DFT results

formula	symmetry	theory	mean atomic volume [Å^3/atom]	measured
hexagonal Na$_{3}$As	P6$_{3}$/mmc	LDA	23.3	volume = 25.17 Å³/atom (diffraction)